First-principles data

At the HSE level, AsISr$_2$ in R-3m shows a computed least direct gap of 2.37 eV, a density of 4.30 g/cm³ and an energy above competing phases of -54 meV/atom.
At the HSE06 with spin-orbit coupling level, ZnGa2SiP4 in I-42m shows a computed band gap of 2.12 eV.
According to a fit to the RPA's screening (on r2SCAN's bands), beryllium telluride (BeTe) in P6$_3$mc has an inverse range of the screening of 1.21 Å⁻¹.
According to GGA-PBE, AcPt$_2$ in P6/mmm has a density of 13.72 g/cm³, an energy above competing phases of -46 meV/atom, a cohesive energy of 5.92 eV/atom and a states at Fermi level of 1.32 per eV per atom.
According to r²SCAN, lithium monosilicide (LiSi) in P4/mmm has an energy of formation of -0.14 eV/atom. Measurements on LiSi (I41/a) find a formation enthalpy of -0.19 eV per atom (at 298 K, from hydrogen sorption equilibria).
According to the Wannier-Mott model (on r2SCAN's masses and permittivity), gallium(III) selenide (Ga$_2$Se$_3$) in C222 has a radius of the exciton by the Wannier-Mott model of 35.1 Å and a binding energy of the exciton by the Wannier-Mott model of 0.028 eV.
According to r2SCAN+rVV10, SnB4O7 in P21212 has an energy of formation of -2.37 eV/atom.
At the r²SCAN level, AuCl$_2$Cu in C2/c shows a hole mass in the heaviest direction of 5.04 mₑ, a holes' distance to the next band at their edge of 0.39 eV, an electrons' least distance to the next band, among the states near their edge of 0.30 eV, a holes' least distance to the next band, among the states near their edge of 0.30 eV, a greatest mass of either carrier in any direction in r2SCAN of 5.04 mₑ and a greater of the two carriers' density-of-states masses in r2SCAN of 2.01 mₑ.
According to an optimally tuned hybrid with spin-orbit coupling, CuPt-ordered AlAs$_2$Ga has a computed band gap of 1.72 eV.
According to Boltzmann equation in r2SCAN, O$_4$ThTi in P2$_1$/c (temperature: 300) has a mean lattice thermal conductivity in r2SCAN at 300 K of 2.93 W/(m K), a lattice thermal conductivity in its worst direction at 300 K by the Boltzmann equation in r2SCAN of 2.38 W/(m K), a ratio of the best direction's lattice thermal conductivity to the worst's at 300 K by the Boltzmann equation in r2SCAN of 1.38, a mean width of the phonons, as a share of their frequency, in r2SCAN at 300 K of 3.0 % and a share of the lattice thermal conductivity that is tunnelling between modes at 300 K by the Boltzmann equation in r2SCAN of 20 %.
According to r2SCAN+rVV10, beryllium metaphosphate (BeP$_2$O$_6$) in P2$_1$/c has a volume of 15.4 Å³/atom. In the lab, BeP2O6 (C2221) shows a volume of 12.13 Å³/atom (diffraction).
According to r²SCAN, BiCuYb in P6$_3$mc has a computed band gap of 0.00 eV.